Computed values

anisotropic Eliashberg theory in r2SCAN gives MoTc6C (No. 148) (spin-orbit: if heavy) a T_c (anisotropic Eliashberg, r2SCAN, any SOC correction included) of 23.1 K.
G0W0 with spin-orbit coupling gives In2TeS4 (No. 87) a calculated electronic band gap of 2.66 eV.
DFT-r2SCAN predicts that the (0001) surface of CaY4ReIr2AlH24 (R3m) (remark: may be polar) has a specific surface energy of 0.90 J m⁻².
DFT-r2SCAN predicts that Sr5Bi3O12 (P-1) has an E_f of -2.15 eV per atom.
DFT-HSE06 predicts that GaGeAs (No. 156) has a calculated electronic band gap of 1.18 eV.
DFT-HSE06 gives ZrW2O8 (No. 15) a calculated electronic band gap of 5.09 eV. Measurements on ZrW2O8 (P213) find a band gap of 4.0 eV.
DFT-r2SCAN gives Tm5Mg2S8 (No. 139) a reflectance contrast between polarisations at 555 nm of 4 points.
DFT-r2SCAN gives Sr2EuMgSi2O8 (No. 13) an average volume per atom of 12.8 Å³/atom.
r2SCAN+rVV10 gives ScZrN (P-6m2) an average volume per atom of 15.8 Å³/atom.
r2SCAN, averaged at 300 K, over all directions gives Mg4HfN4 (No. 2) a mean hole effective mass m_h* of 3.13 m_e.
optB86b-vdW predicts that TiCl2 (No. 164) has a magnetic moment of 0.00 Bohr magnetons per atom.
r2SCAN, on the structure from HSEsol, of the electrons alone, at long wavelengths gives pyrite-type MgTe2 a refractive index from the r2SCAN meta-GGA of 2.956 and a r2SCAN birefringence of 0.000.
r2SCAN+rVV10 predicts that RhH3 (No. 12) has an average volume per atom of 6.7 Å³/atom.
DFT-r2SCAN predicts that ErFe2B2C (I4/mmm) has a ρ_calc of 7.80 g/cm³, an energy relative to competing phases of 61 meV atom⁻¹ and a DOS at the Fermi level of 0.33 per eV per atom.
isotropic Eliashberg theory in PBEsol predicts that In3S4 (No. 12) has a T_c (isotropic Migdal–Eliashberg) of 0.7 K.
DFT-r2SCAN predicts that Ba2YBiO6 (No. 148) has a ρ_calc of 7.00 g/cm³ and a cohesive energy E_c of 5.43 eV per atom.